Benchmark for HgPbP14 (Pnma)

Volume
- calculated, r²SCAN: 22.54 Å³/atom
- expt.: 21.27 Å³/atom (diffraction)